With HSE, we obtain for orthorhombic ThTeCl2 [Cmc2_1] a computed least direct gap of 2.45 eV.

Calculations on cubic SiF4 [I-43m] with HSE yield a computed least direct gap of 10.73 eV.

With HSE, we obtain for rhombohedral CaSiF6 [R-3] a computed least direct gap of 10.19 eV.

With GGA-PBE, we obtain for monoclinic Ni2CuF6 [C2/m] a computed least direct gap of 0.34 eV.

With HSE, we obtain for cubic SnPdYLi [F-43m] a computed least direct gap of 1.08 eV and a density of 7.08 g/cm³.

With r2SCAN+U, we obtain for Rb4Co3O8 [P-4] a computed least direct gap of 0.96 eV.

With HSE, we obtain for cubic Cs2Se [Fm-3m] a computed least direct gap of 3.29 eV.

With r²SCAN, we obtain for CaTcO3 [Pm-3m] a computed least direct gap of 1.72 eV.

With HSE, we obtain for Na3RhH4 [Immm] a computed least direct gap of 0.28 eV.

Calculations on trigonal BaSb2O6 [P-31m] with r2SCAN+rVV10 yield a computed least direct gap of 3.91 eV.

With GGA-PBE, we obtain for tetragonal BeLiN [P4/nmm] a computed least direct gap of 4.06 eV.

Calculations on monoclinic Li3B2Cl9 [P2_1] with r2SCAN+rVV10 yield a computed least direct gap of 4.68 eV.

Calculations on orthorhombic NbInO4 [Pnc2] with r2SCAN+U yield a computed least direct gap of 3.86 eV.

Calculations on Li2PuO3 [Cmmm] with r²SCAN yield a computed least direct gap of 0.92 eV.

With HSE, we obtain for Na2YCuSe3 [P63/mmc] a computed least direct gap of 1.66 eV, a density of 4.42 g/cm³ and an energy above competing phases of -1 meV/atom.

Calculations on trigonal Cs2TeO3 [P31m] with r2SCANh yield a computed least direct gap of 4.88 eV, a density of 4.96 g/cm³ and an energy above competing phases of 67 meV/atom.

In experiments on Gd2O3 (C2/m), the optical gap is 5.1 eV (roughly, at an unstated temperature, by electron energy-loss spectroscopy, on a thinned polycrystal). Calculations on orthorhombic Gd2O3 [Pnma] with r²SCAN yield a computed least direct gap of 2.69 eV.

Calculations on NaCaYF6 [P3] with HSE yield a computed least direct gap of 9.96 eV.

With HSE, we obtain for tetragonal Sn4AuK5 [I-4] a computed least direct gap of 1.11 eV.

With HSE, we obtain for orthorhombic Bi2AgKS4 [Cmc2_1] a computed least direct gap of 1.64 eV.

With HSE, we obtain for triclinic TaThO4Cl [P-1] a computed least direct gap of 6.06 eV.

With HSE, we obtain for rhombohedral ScCd3CsS5 [R3m] a computed least direct gap of 2.68 eV.

With HSE, we obtain for Mg2Cd2TeS3 [Pmc21] a computed least direct gap of 1.92 eV.

Calculations on Cs2LiFeF6 [P-3m1] with HSE yield a computed least direct gap of 5.27 eV and a density of 4.11 g/cm³.

With HSE, we obtain for SrIn2Te2Br2 [P3m1] a computed least direct gap of 1.77 eV.

Calculations on rhombohedral WVScO7 [R3m] with r²SCAN yield a computed least direct gap of 3.35 eV.

With HSE, we obtain for RbTe [P-62m] a computed least direct gap of 1.74 eV.

With r2SCAN+rVV10, we obtain for orthorhombic CoAgCsTe2 [Cccm] a computed least direct gap of 1.02 eV.

Calculations on Li3BiN2 [P-3m1] with HSE yield a computed least direct gap of 1.11 eV.

Calculations on rhombohedral CoCO3 [R-3c] with r2SCAN+U+rVV10 yield a computed least direct gap of 3.46 eV.

Calculations on KNpO4 [I4mm] with r²SCAN yield a computed least direct gap of 1.28 eV.

Calculations on tetragonal BeMgO2 [I-42d] with HSE yield a computed least direct gap of 6.52 eV.